First-principles data

| compound | space group | case | method | remark | result | measured |
|---|---|---|---|---|---|---|
| Cd$_{6}$SSe$_{2}$Te$_{3}$ | Pmm2 | As$_{\mathrm{Se}}$, 1 out of 4 | mBEEF | doubtful: the moment doesn't fit the electron count, so bands are partly filled on this k-mesh | net spin moment of the cell 0.663 μB; largest spin moment on one atom 0.164 μB | - |
| Ca$_{2}$Au$_{8}$Sn | P$\bar{1}$ | V$_{\mathrm{Ca}}^{×}$, 33 atoms per supercell, pure elements as reference | r2SCAN meta-GGA | doubtful: it includes the strain energy of another functional's geometry | formation energy 2.94 eV | - |
| chalcopyrite CdSnAs$_{2}$ | - | Ni$_{\mathrm{Sn}}$, 1 out of 8 | r2SCAN meta-GGA | - | substitution energy 1.57 eV | - |
| CaCuBi (110) | F$\bar{4}$3m | 11.6 Å thick | PBEsol+D3(BJ) | doubtful: it includes the strain energy of another functional's geometry | surface energy 1.26 J/m² | - |
| Y$_{3}$Pd$_{2}$Ga$_{3}$Ge (10$\bar{1}$0) | P$\bar{6}$2m | 12.7 Å thick | DFT (PBEsol) | - | surface energy 1.46 J/m² | - |
| NaLi$_{2}$LaBi$_{2}$ | C2/m | V$_{\mathrm{Li}}^{×}$, 24 atoms per supercell, pure elements as reference | BLYP | doubtful: it includes the strain energy of another functional's geometry | formation energy 1.12 eV | - |
| 3R-ScAgO$_{2}$ | - | - | HSE06 hybrid DFT | - | lattice constant a 3.224 Å; lattice constant c 18.57 Å; density 5.508 g/cm³; mean distance to the nearest neighbour 2.087 Å; mean distance from Ag to its 2 nearest neighbours 2.075 Å | a = 3.211, c = 18.538 Å (3-layer polytype, powder) |
| La$_{2}$Pt$_{2}$In (100) | P4/mbm | 11.8 Å thick | DFT (PBEsol) | - | surface energy 1.32 J/m² | - |
| Ba$_{2}$AuO$_{2}$I (11$\bar{2}$0) | R$\bar{3}$m | 8.7 Å thick | DFT (PBEsol) | - | electron affinity 1.59 eV | - |
| Ti$_{3}$Pd$_{4}$ | I4/mmm | - | PET-OMAD-S (machine-learned potential) | doubtful: the cell is unstable against strain in DFT | elastic constant C44 79.25 GPa; Poisson's ratio (Hill average) 0.356 | - |
| NbCo4Cu | F-43m | Zn substituting for Co, 1 in 16 | vdW-DF | - | density of states within about 0.4 eV of the Fermi level 1.193 states/eV per atom; spin polarisation near the Fermi level -42.33 %; largest spin moment on one atom 0.883 μB | - |
| Ti$_{4}$C$_{3}$Ge MAX phase | - | In$_{\mathrm{Ge}}$, doped with 16.7% indium | r2SCAN meta-GGA | - | density of states within about 0.4 eV of the Fermi level 0.271 states/eV per atom | - |